1. Sr2GeSiN4 (I-4, no. 82): RPA@r²SCAN formation enthalpy -0.96 eV atom⁻¹
2. niobium diboride (R-3m, no. 166): r²SCAN+rVV10 mean atomic volume 10.5 Å3/atom
3. Al3GaP3N (Pmm2, no. 25): OFR2 formation enthalpy -0.65 eV atom⁻¹
4. vanadium tin nitride (V3SnN) (Pm-3m, no. 221): r2SCAN mean atomic volume 12.9 Å3/atom
5. vanadium tantalum niobium carbide (VTa3Nb2C3) (P3m1, no. 156): PET-OMat-S (machine-learned potential) Voigt–Reuss–Hill shear modulus 97.35 GPa, isotropic Young's modulus in the Voigt–Reuss–Hill (VRH) scheme 255.0 GPa, single-crystal elastic constant C11 408.2 GPa, single-crystal elastic constant C12 125.6 GPa, single-crystal elastic constant C13 131.8 GPa, single-crystal elastic constant C33 417.6 GPa
6. strontium calcium indium arsenide (Sr2CaIn2As4) (C2/m, no. 12): PET-OMat-S (machine-learned potential) mean atomic volume 29.9 Å3/atom
7. ZnBeCd2S3Se (Pm, no. 6): r2SCAN me* 0.19 m0
8. WGeSi (P-62m, no. 189): PET-OMat-S (machine-learned potential) mean atomic volume 15.4 Å3/atom
9. GeCu2O4 (Fddd), +2% biaxial strain in the (110) plane: rMS-RPBEl highest spin magnetic moment among all atomic sites 0.651 Bohr magnetons [experiment: GeCu2O4 (I41/amd): ordered moment = 0.89 μB (for Cu, roughly, at 2 K, by neutron diffraction, on a powder)]
10. W-Nb compound W5Nb3 (Pm, no. 6): PBEsol+SOC average DOS within approximately ±0.2 eV of the Fermi level 0.812 states/eV per atom
11. Mn-Ni compound MnNi5 (Cmmm, no. 65): MACE-MPA-0 (machine-learned potential) mean atomic volume 11.3 Å3/atom
12. InTeS (Cmcm, no. 63), under 4.5 GPa pressure: PBEsol lattice parameter along the a axis 3.802 Å, unit-cell edge length b 13.27 Å, unit-cell parameter c 5.618 Å, crystal density 6.434 g/cm^3, nearest-neighbor distance averaged over all atoms 2.640 Å
13. strontium nickel oxide (Sr3NiO4) (R-3c, no. 167): SOGGA magnetic moment 0.25 μ_B/atom
14. copper cobalt chromium oxide (Cu2CoCrO4) (C2/m, no. 12), +2.4% biaxial strain in (001), no Poisson relaxation: PBEsol magnetic moment 0.00 μ_B/atom
15. Zr3S3Se2Te (Cm, no. 8): LDA average DOS within approximately ±0.2 eV of the Fermi level 0.115 states/eV per atom
16. Mg-Zn-Sn compound MgZnSn (F-43m, no. 216): PBEsol single-crystal elastic constant C44 27.84 GPa, Drude ħω_p (rms average over x, y and z) 4.877 eV, mean ρ0 × λ over crystal directions 19.94 10⁻¹⁶ Ω m², Poisson's ratio (Voigt–Reuss–Hill average) 0.302, polycrystalline P-wave velocity 4.057 km s⁻¹, transverse sound velocity vt of the polycrystalline aggregate 2.161 km s⁻¹